Calculated properties

According to PBEsol, Pt7Ni (space group No. 225) has a lattice constant a of 7.753 Å, a density of 20.30 g/cm³, a mean distance to the nearest neighbour of 2.741 Å, a shortest distance from Pt to its first shell of neighbours of 2.741 Å and a longest distance from Pt to its first shell of neighbours of 2.741 Å.

According to PBEsol, NaHgSe (space group No. 12) (+2% [001] uniaxial strain) has a lattice constant a of 7.269 Å, a lattice constant b of 5.348 Å, a lattice constant c of 8.575 Å, a density of 6.040 g/cm³, a mean distance to the nearest neighbour of 2.628 Å and a shortest distance from Hg to its first shell of neighbours of 2.511 Å.

At the HSE06 level, InGaAlSb3 (space group No. 8) (+3% [001] uniaxial strain) shows a lattice constant a of 14.70 Å, a lattice constant b of 4.401 Å, a lattice constant c of 6.475 Å, a density of 5.095 g/cm³, a mean distance to the nearest neighbour of 2.699 Å and a shortest distance from Sb to its first shell of neighbours of 2.668 Å.

At the rVV10 level, ordered In0.5Ga0.5Se0.5Te0.5 (space group No. 160) shows a lattice constant a of 4.141 Å, a lattice constant c of 50.28 Å, a density of 5.218 g/cm³ and a mean distance to the nearest neighbour of 2.684 Å.

At the HSE06 level, triclinic Ag2Mo2O7 (biaxial ε_∥ = +1%, (100) plane) shows a lattice constant a of 6.004 Å, a lattice constant b of 7.809 Å, a lattice constant c of 7.774 Å, a density of 5.389 g/cm³, a mean distance to the nearest neighbour of 1.862 Å and a shortest distance from O to its first shell of neighbours of 1.694 Å. As measured, Ag2Mo2O7 (P-1) has a = 6.095, b = 7.501, c = 7.681 Å (single crystal, single-crystal XRD, on the paper's own axes).

According to HSE06, Cs3H2F (space group No. 69) has a lattice constant a of 4.431 Å, a lattice constant c of 18.78 Å, a density of 3.781 g/cm³ and a mean distance to the nearest neighbour of 3.083 Å.

According to r2SCAN, Ba2GaO3Br (space group No. 129) (P = 9 GPa) has a lattice constant a of 3.952 Å, a lattice constant c of 15.07 Å, a density of 6.664 g/cm³ and a mean distance to the nearest neighbour of 2.296 Å.

At the r2SCAN level, ScPt6Ag (space group No. 123) (biaxial ε_∥ = +1.6%, (001) plane) shows a lattice constant a of 4.028 Å, a lattice constant c of 7.846 Å, a density of 17.26 g/cm³, a mean distance to the nearest neighbour of 2.805 Å, a shortest distance from Sc to its first shell of neighbours of 2.799 Å and a longest distance from Sc to its first shell of neighbours of 2.848 Å.

At the HSE06+D3 level, C18H10Cl2O2S2 (space group No. 2) (-1.5% [100] uniaxial strain) shows a lattice constant a of 3.883 Å, a lattice constant b of 8.874 Å, a lattice constant c of 11.30 Å, a density of 1.690 g/cm³, a mean distance to the nearest neighbour of 1.264 Å and a shortest distance from O to its first shell of neighbours of 1.224 Å. As measured, C18H10Cl2O2S2 (P-1) has a = 3.861, b = 8.825, c = 11.232 Å (single crystal, 130 K, single-crystal X-ray diffraction, on the paper's own axes).

At the r2SCAN level, TiNi5 (space group No. 65) (biaxial ε_∥ = +0.75%, (001) plane) shows a lattice constant a of 3.556 Å, a lattice constant b of 10.64 Å, a lattice constant c of 3.529 Å, a density of 8.486 g/cm³, a mean distance to the nearest neighbour of 2.478 Å and a shortest distance from Ti to its first shell of neighbours of 2.505 Å.

At the r2SCAN level, Hg2PoTe (space group No. 123) shows a lattice constant a of 4.371 Å, a lattice constant c of 6.153 Å, a density of 10.42 g/cm³, a mean distance to the nearest neighbour of 3.076 Å, a shortest distance from Po to its first shell of neighbours of 3.076 Å and a longest distance from Po to its first shell of neighbours of 3.091 Å.

According to r2SCAN+D3(BJ), ordered Zr0.75Ti0.25Se0.5Te1.5 (space group No. 10) has a lattice constant a of 9.415 Å, a lattice constant b of 3.883 Å, a lattice constant c of 9.467 Å, a density of 5.974 g/cm³, a mean distance to the nearest neighbour of 2.760 Å and a β of the conventional cell of 90.96 °.

At the r2SCAN level, ordered AlP0.125As0.375Sb0.5 (space group No. 5) (+0.75% [010] uniaxial strain) shows a lattice constant a of 8.334 Å, a lattice constant b of 11.83 Å, a lattice constant c of 8.339 Å, a density of 3.871 g/cm³, a mean distance to the nearest neighbour of 2.497 Å and a shortest distance from Sb to its first shell of neighbours of 2.651 Å.

According to HSE06, ordered Mg0.25Cd0.375Hg0.375Se0.25Te0.75 (space group No. 1) has a lattice constant a of 8.728 Å, a lattice constant b of 8.726 Å, a lattice constant c of 9.085 Å, a density of 5.944 g/cm³ and a mean distance to the nearest neighbour of 2.736 Å.

According to r2SCAN, RuCo4Al5 (space group No. 65) (biaxial ε_∥ = -2.4%, (001) plane) has a lattice constant a of 3.933 Å, a lattice constant b of 19.66 Å, a lattice constant c of 2.936 Å, a density of 6.899 g/cm³, a mean distance to the nearest neighbour of 2.423 Å and a shortest distance from Ru to its first shell of neighbours of 2.454 Å.

At the r2SCAN level, ZrPtGe2 (space group P4/nmm) (at 4 GPa) shows a lattice constant a of 3.852 Å, a lattice constant c of 9.116 Å, a density of 10.60 g/cm³, a mean distance to the nearest neighbour of 2.682 Å, a shortest distance from Zr to its first shell of neighbours of 2.804 Å and a longest distance from Zr to its first shell of neighbours of 3.087 Å.

At the r2SCAN level, AgBi2F8 (space group C2/m) (at 5 GPa) shows a lattice constant a of 14.03 Å, a lattice constant b of 3.662 Å, a lattice constant c of 5.691 Å, a density of 8.185 g/cm³, a mean distance to the nearest neighbour of 2.286 Å and a shortest distance from F to its first shell of neighbours of 2.204 Å.

At the HSE06 level, Na3Ag3Sb2 (space group No. 166) shows a lattice constant a of 5.779 Å, a lattice constant c of 21.95 Å, a density of 4.991 g/cm³ and a mean distance to the nearest neighbour of 2.964 Å.

According to r2SCAN, BaAgAlF6 (space group No. 149) (P = 6 GPa) has a lattice constant a of 5.690 Å, a density of 4.860 g/cm³, a mean distance to the nearest neighbour of 1.939 Å, a shortest distance from F to its first shell of neighbours of 1.795 Å, a longest distance from F to its first shell of neighbours of 1.795 Å and a change in volume of -9.327 %.

According to r2SCAN, Ba2Pt2Pd2Sb3 (space group No. 119) has a lattice constant a of 4.587 Å, a lattice constant c of 21.91 Å, a density of 8.955 g/cm³ and a mean distance to the nearest neighbour of 2.851 Å.

At the PBEsol level, CsAgC2 (space group P42/mmc) shows a lattice constant a of 5.235 Å, a lattice constant c of 8.501 Å, a density of 3.774 g/cm³ and a mean distance to the nearest neighbour of 1.980 Å. As measured, it has a = 5.247 Å.

According to r2SCAN, Cr2GaC MAX phase (space group No. 194) (+1% [0001] uniaxial strain) has a lattice constant a of 2.846 Å, a lattice constant c of 12.53 Å, a density of 7.020 g/cm³, a mean distance to the nearest neighbour of 2.129 Å, a shortest distance from Cr to its first shell of neighbours of 1.960 Å and a longest distance from Cr to its first shell of neighbours of 1.960 Å. In the lab, unstrained Cr2GaC (P63/mmc) shows a = 2.885, c = 12.606 Å (295 K, powder XRD) and a density of 6.81 g/cm³ (theoretical density from lattice parameters).

At the HSE06+D3 level, C2N2Te2 (space group No. 19) (P = 4 GPa) shows a lattice constant a of 4.876 Å, a lattice constant b of 6.127 Å, a lattice constant c of 16.04 Å, a density of 4.260 g/cm³, a mean distance to the nearest neighbour of 1.456 Å and a shortest distance from C to its first shell of neighbours of 1.159 Å.

At the r2SCAN level, Ti5Pd (space group No. 123) (+0.8% [001] uniaxial strain) shows a lattice constant a of 2.910 Å, a lattice constant c of 11.87 Å, a density of 5.713 g/cm³, a mean distance to the nearest neighbour of 2.823 Å, a shortest distance from Pd to its first shell of neighbours of 2.777 Å and a longest distance from Pd to its first shell of neighbours of 2.910 Å.

According to r2SCAN, ordered Ba0.5Sr0.5RuO3 (space group No. 44) (+1.5% [001] uniaxial strain) has a lattice constant a of 5.590 Å, a lattice constant b of 7.902 Å, a lattice constant c of 5.741 Å, a density of 6.851 g/cm³, a mean distance to the nearest neighbour of 2.122 Å and a shortest distance from Sr to its first shell of neighbours of 2.575 Å.

According to r2SCAN, ZrTiZnGa (space group No. 119) has a lattice constant a of 4.179 Å, a lattice constant c of 7.754 Å, a density of 6.726 g/cm³, a mean distance to the nearest neighbour of 2.850 Å, a shortest distance from Ga to its first shell of neighbours of 2.850 Å and a longest distance from Ga to its first shell of neighbours of 2.955 Å.

According to r2SCAN, Cd2Zn4S5Te (space group No. 143) has a lattice constant a of 6.945 Å, a lattice constant c of 6.534 Å, a density of 4.711 g/cm³, a mean distance to the nearest neighbour of 2.398 Å, a shortest distance from Cd to its first shell of neighbours of 2.536 Å and a longest distance from Cd to its first shell of neighbours of 2.800 Å.

According to r2SCAN, NiAu3In (space group No. 107) (P = 10 GPa) has a lattice constant a of 3.068 Å, a lattice constant c of 16.87 Å, a density of 15.99 g/cm³, a mean distance to the nearest neighbour of 2.700 Å, a shortest distance from In to its first shell of neighbours of 2.856 Å and a longest distance from In to its first shell of neighbours of 3.693 Å.

According to HSE06+D3, As2S2Se (space group No. 166) (biaxial ε_∥ = +1.5%, (0001) plane) has a lattice constant a of 3.690 Å, a lattice constant c of 27.39 Å, a density of 4.519 g/cm³, a mean distance to the nearest neighbour of 2.549 Å, a shortest distance from As to its first shell of neighbours of 2.493 Å and a longest distance from As to its first shell of neighbours of 2.770 Å.

At the r2SCAN level, Mg8TiSi3O16 (space group Pm) shows a lattice constant a of 4.815 Å, a lattice constant b of 5.982 Å, a lattice constant c of 10.21 Å, a density of 3.291 g/cm³, a mean distance to the nearest neighbour of 1.784 Å and a β of the conventional cell of 90.02 °.

At the HSE06+D3 level, AsS2 (space group C2/m) shows a lattice constant a of 14.45 Å, a lattice constant b of 3.667 Å, a lattice constant c of 11.70 Å, a density of 3.484 g/cm³, a mean distance to the nearest neighbour of 2.165 Å and a β of the conventional cell of 121.2 °.

According to PBEsol, VAu2 (space group No. 63) has a lattice constant a of 8.417 Å, a lattice constant b of 4.779 Å, a lattice constant c of 4.779 Å, a density of 15.37 g/cm³, a mean distance to the nearest neighbour of 2.748 Å and a shortest distance from Au to its first shell of neighbours of 2.745 Å. Measurements on it find a = 8.482, b = 4.81, c = 4.684 Å (diffraction, on the paper's own axes).